intermetallic AgCuAl [P3m1]; PET-OMat-S (machine-learned potential); polycrystalline shear modulus in the Voigt-Reuss-Hill approximation: 31.53 GPa; VRH Young's modulus: 86.14 GPa; C11: 145.7 GPa; C12: 91.28 GPa; C13: 75.96 GPa; C33: 189.2 GPa
Hf [Fm-3m]; GGA-PBEsol; density ρ: 13.72 g/cm3; mean NN distance: 3.126 Å; a: 4.420 Å; avg. NN distance at the Hf site (12 neighbors): 3.126 Å [lab value: Hf (hcp, P63/mmc): density 13.31 g/cm³]
WSiC2 [P3m1]; r2SCAN+D3(BJ)-ATM; heat of formation: 0.16 eV/atom
half-Heusler ScNiSb [F-43m], +1% biaxial strain in the (111) plane, other dimensions held; GGA-PBEsol; ΔE vs. the undeformed cell: 2.912 meV per atom; average in-plane normal stress (+ tensile, − compressive): 2.625 GPa
akimotoite (MgSiO3) [R-3], at 12 GPa; GGA-PBEsol; average volume per atom: 8.4 Å^3/atom [lab value: MgSiO3 (R-3) at ambient pressure: volume 8.75 Å³/atom (diffraction)]
antifluorite Mg2Si, [001] axis strained uniaxially by +3%; LAK; ΔE vs. the undeformed cell: 7.297 meV per atom; tension-positive uniaxial stress: 3.698 GPa
intermetallic WRhCo2 [P4/mmm], in the TaRhCo2 lattice; GGA-PBEsol; net spin moment: 0.16 Bohr magnetons per atom
L21 AlCu2Ti; LDA; heat of formation: -0.34 eV/atom
ordered Nb0.5Ta0.5W [P4/mmm]; GGA-PBE; average volume per atom: 17.0 Å^3/atom
InI (indium iodide) [Cmcm], at a pressure of 3 GPa; PBE0; calculated minimum vertical band gap: 1.627 eV
LiPS4Zn [I-4], at a pressure of 4.5 GPa; GGA-PBEsol; ΔV/V: -10.66 %
MgCdBeS3 (magnesium cadmium beryllium sulfide) [P3m1]; GGA-PBEsol; electron effective mass m*: 0.24 m₀